Calculations on CuInSn (P63mc) (on the lattice of AuInSn) with GGA-PBEsol yield a theoretical band gap of 0.00 eV.

With r²SCAN, we obtain for Ti2VSn intermetallic (#123) a formation energy of -0.24 eV per atom.

Calculations on Y2H2O2SeS (#6) with r²SCAN yield a formation energy of -2.18 eV per atom.

Calculations on Y2PtAg intermetallic (#123) with HSE06 yield a density of states within about 0.2 eV of the Fermi level of 0.560 states/eV per atom and a mean Fermi velocity of 6.870 10⁵ m/s.

With r²SCAN, we obtain for Mg2NiAg (P4/mmm) a volume of 15.9 Å³ per atom.

Calculations on YGa3 intermetallic (#221) with GGA-PBEsol yield a bulk modulus of 76 GPa.

Calculations on Al2BP2As (#119) with PET-OMat-S (machine-learned potential) yield a formation energy of -0.25 eV per atom.

With r²SCAN, we obtain for Rh2Cu3 (I4/mmm) (at 4 GPa) (remark: doubtful) a net magnetic moment of 0.33 μB per atom.

With MACE-MPA-0+D3(BJ) (machine-learned potential), we obtain for AlPSiS (P3m1) an elastic constant C44 of 13.36 GPa and a Poisson's ratio (Hill average) of 0.281.

With r²SCAN, we obtain for AgCuHgGeSe4 (I-4) (+1% biaxial strain in the (100) plane) an energy relative to the unstrained cell of 0.788 meV/atom and a mean in-plane stress, positive in tension of 0.518 GPa.

Calculations on zinc-blende ZnTe (ε = +2.4% along [110], all other strain components zero) with r²SCAN yield an energy relative to the unstrained cell of 4.138 meV/atom and a uniaxial stress, positive in tension of 1.983 GPa.

With RPA@PBEsol, we obtain for LaCo2Ag intermetallic (#123) (remark: doubtful: it includes the strain energy of another functional's geometry) a formation energy of 0.43 eV per atom.

When RhSn2 (CoGe2 type) is measured, the density is 9.39 g/cm³ (low-temperature form). With r²SCAN, we obtain for RhSn2 intermetallic (#225) a lattice constant a of 6.346 Å, a density of 8.844 g/cm³, a mean distance to the nearest neighbour of 2.748 Å, a shortest distance from Sn to its first shell of neighbours of 2.748 Å and a longest distance from Sn to its first shell of neighbours of 2.748 Å.

Calculations on Au3Li intermetallic (#123) with r2SCAN+SOC (remark: doubtful) yield a mean Fermi velocity of 10.17 10⁵ m/s.

Calculations on Y2CN2O2 (P-3m1) with GGA-PBEsol yield a volume of 13.7 Å³ per atom.

Calculations on Ba2SrAs2 (barium strontium arsenide) (#164) (biaxial ε_∥ = -0.75%, (0001) plane) with r²SCAN yield an energy relative to the unstrained cell of 0.707 meV/atom and a mean in-plane stress, positive in tension of -0.400 GPa.

Calculations on Sr2MnPbTe4 (strontium manganese lead telluride) (#10) (in the Sr2CaPbTe4 lattice) with r²SCAN yield a mean distance to the nearest neighbour of 3.213 Å and a mean distance from the Mn site to its 6 nearest neighbours of 3.134 Å.

Experiment gives Y2O3 (cubic, Ia-3) at ambient pressure a density of 5.03 g/cm³ (X-ray density). With r²SCAN, we obtain for Y2O3 (yttrium oxide) (#60) (at 10 GPa) a lattice constant a of 8.152 Å, a lattice constant b of 5.662 Å, a lattice constant c of 5.772 Å, a density of 5.630 g/cm³, a mean distance to the nearest neighbour of 2.199 Å and a shortest distance from Y to its first shell of neighbours of 2.197 Å.

Calculations on TiNbB2 (Pm) with optB86b-vdW yield a density of states within about 0.4 eV of the Fermi level of 0.414 states/eV per atom.

With r²SCAN, we obtain for ScGa3Al2 (P-3m1) a theoretical band gap of 0.00 eV.

With r2SCAN+D3(BJ)-ATM, we obtain for In7NAs6 (R3) a formation energy of -0.29 eV per atom.

With r²SCAN, we obtain for Pt4AuCuSn2 intermetallic (#38) (in the Ni4AuCuSn2 lattice) a resistivity at 300 K of 10.2 μΩ cm.

With GGA-PBEsol, we obtain for Zr2ZnAl intermetallic (#65) a lowest optical phonon at the zone centre (negative if imaginary) of 11.68 cm⁻¹, an electron-phonon coupling constant λ of 0.511 and an electrons' mean free path at 300 K of 4.633 nm.

Calculations on SrPtO3 (strontium platinum oxide) (#74) (+2% biaxial strain parallel to (100), zero out-of-plane strain) with GGA-PBEsol yield a lowest optical phonon at the zone centre (negative if imaginary) of 71.19 cm⁻¹.

With PET-OMAD-S (machine-learned potential), we obtain for CdZn5STe4Se (Cm) a shear modulus (Hill average) of 23.19 GPa, a Young's modulus (Hill average) of 60.49 GPa, a highest zone-centre vibration of the computed cell of 292.5 cm⁻¹, an energy of mixing from CdZn5SSe5 and CdZn5STe5 in the Cm structure of 10.41 meV/atom, a Poisson's ratio (Hill average) of 0.304 and a longitudinal speed of sound in a polycrystal of 3.849 km/s.

Calculations on CdSe (cadmium selenide) (#225) (biaxial ε_∥ = +2.4%, (110) plane) with PBEsol+SOC yield a density of states within about 0.2 eV of the Fermi level of 0.284 states/eV per atom and a mean Fermi velocity of 3.973 10⁵ m/s.

When unstrained LaTaO4 (monoclinic P21/c) is measured, the electronic permittivity is 4.63 (ceramic, 300 K, infrared reflectivity fit). With GGA-PBEsol, we obtain for orthorhombic LaTaO4 (biaxial ε_∥ = -2.4%, (010) plane) a lowest optical phonon at the zone centre (negative if imaginary) of 66.36 cm⁻¹, a mean electronic relative permittivity of 5.141 and a long-wavelength refractive index (mean over directions) of 2.267.

Calculations on GaAl4N5 (I4/m) with GGA-PBEsol yield an elastic constant C13 of 172.7 GPa, an elastic constant C33 of 429.8 GPa, an elastic constant C44 of 287.9 GPa, a Poisson's ratio (Hill average) of 0.183, a longitudinal speed of sound in a polycrystal of 10.51 km/s and a transverse speed of sound in a polycrystal of 6.548 km/s.

Experimentally, In0.25Ga0.75As (alloy, F-43m) has a band gap of 1.18 eV (film, strained on GaAs, optical measurement). Calculations on ordered In0.25Ga0.75As (#160) with CAM-B3LYP yield a theoretical smallest direct gap of 2.985 eV.

Experimentally, unstrained RbH (Fm-3m) has a band gap of 4.91 eV (powder, optical transmission). With HSE06, we obtain for RbH (rubidium hydride) (#160) (in the CsH lattice) a theoretical band gap of 3.72 eV.

As measured, unstrained Ga2O3 (β, C2/m) has a highest zone-centre phonon of 766.7 cm⁻¹ (298 K, Ag(10), highest Raman-active mode). Calculations on β-Ga2O3 (#12) (biaxial ε_∥ = +3%, (010) plane) with GGA-PBEsol (remark: without LO-TO splitting) yield a highest zone-center phonon frequency of 682 cm⁻¹.

In the lab, SiC (P3m1) shows a volume of 10.35 Å³/atom (diffraction). Calculations on 15R-SiC (R3m) with r2SCAN+D3(BJ) yield a volume of 10.2 Å³ per atom.